When CsHAs2MoO9 in #14 is calculated with HSE, the theoretical smallest direct gap is 5.025 eV, the Hill shear modulus is 9.61 GPa, the E_Hill is 23.82 GPa, the isotropic Poisson ratio (VRH) is 0.239, the longitudinal sound speed in the polycrystalline material is 2.805 km/s and the S-wave velocity of the polycrystalline material is 1.642 km/s.

When NaTaO3 (orthorhombic perovskite, Pnma) is measured, the band gap is 4.0 eV. When cubic NaTaO3 in #221 is calculated with GW (G₀W₀@PBE), the theoretical smallest direct gap is 4.468 eV.

We ran HSE on Na2Al2As3 in P21/c (-2.4% biaxial strain in the (010) plane) and found that its theoretical smallest direct gap is 1.925 eV, its E_strain is 6.795 meV atom⁻¹ and its direction-averaged in-plane stress σ_ip (positive for tension) is -2.062 GPa.

When B2NP in #31 is calculated with HSE, the theoretical smallest direct gap is 1.567 eV and the hole effective mass m_h* harmonically averaged over directions is 0.348 m₀.

When PbH3F2NOS in #2 (P = 0.5 GPa) is calculated with vdW-DF3-opt1, the theoretical smallest direct gap is 4.207 eV.

When HgIn4Sb4Se in #160 is calculated with HSE, the theoretical smallest direct gap is 0.181 eV.

We ran r²SCAN on C5FeSe5 in #15 and found that its theoretical smallest direct gap is 1.873 eV.

As measured, unstrained Cu2ZnSiTe4 (stannite, I-42m) has a band gap of 1.47 eV (300 K, direct). We ran HSE on stannite Cu2ZnSiTe4 in #121 (+3% biaxial strain parallel to (110), zero out-of-plane strain) and found that its theoretical smallest direct gap is 0.908 eV.

When Pb5SnS6 in #10 (P = 4.5 GPa) is calculated with HSE, the theoretical smallest direct gap is 0.164 eV.

We ran rVV10 on C2F6Zn in P21/c (at 2 GPa) and found that its theoretical smallest direct gap is 4.786 eV.

When C6H12As2O8 in #2 is calculated with r²SCAN, the theoretical smallest direct gap is 2.481 eV.

We ran rSCAN on Sr4TaSbN2O6 in #38 and found that its theoretical smallest direct gap is 3.272 eV.

When C10H6O6 in #15 is calculated with HSE06+D3, the theoretical smallest direct gap is 3.503 eV.

When MgHg2S2Se in #36 is calculated with HSE, the theoretical smallest direct gap is 1.531 eV.

When ZnWO4 in #88 is calculated with GGA-PBEsol, the theoretical smallest direct gap is 1.933 eV.

We ran WC on LaIn2BiSe4 in #10 (+1.2% biaxial strain parallel to (010)) (remark: doubtful: the gap is so narrow that the bands may be crossed or inverted) and found that its theoretical smallest direct gap is 0.621 eV.

We ran r²SCAN on ordered Mg0.5Cd0.25Zn0.25O in #156 (+2.4% biaxial strain parallel to (0001), zero out-of-plane strain) and found that its theoretical smallest direct gap is 1.267 eV.

When unstrained CuNbO3 (C2/m) is measured, the smallest direct gap is 2.09 eV (powder, diffuse reflectance). When CuNbO3 in #12 (under uniaxial strain of +4.5% in the [100] direction, other dimensions fixed) is calculated with HSE, the theoretical smallest direct gap is 2.378 eV, the E_strain is 9.547 meV atom⁻¹ and the uniaxial stress (tension positive) is 5.395 GPa.

When Ag3P11 in Cm (-3% biaxial strain in the (001) plane) is calculated with SCAN, the theoretical smallest direct gap is 1.398 eV.

When Ca2LaAgSe4 in #65 is calculated with r²SCAN, the theoretical smallest direct gap is 2.494 eV.

We ran DFT-LDA on AsOF in #9 (P = 4 GPa) and found that its theoretical smallest direct gap is 3.914 eV.

We ran EV93 on Sn4Se3SC4N4F4 in #6 (+0.75% biaxial strain parallel to (001)) and found that its theoretical smallest direct gap is 2.917 eV.

When PbCd3Te4 in #160 (cell parameters taken from PbZn3Te4) is calculated with HSE, the theoretical smallest direct gap is 2.008 eV.

We ran HSE on K4Na2SbBi in P-6m2 (-1.2% uniaxial strain along [1-100]) and found that its theoretical smallest direct gap is 0.585 eV, its E_strain is 0.576 meV atom⁻¹ and its uniaxial stress (tension positive) is -0.352 GPa.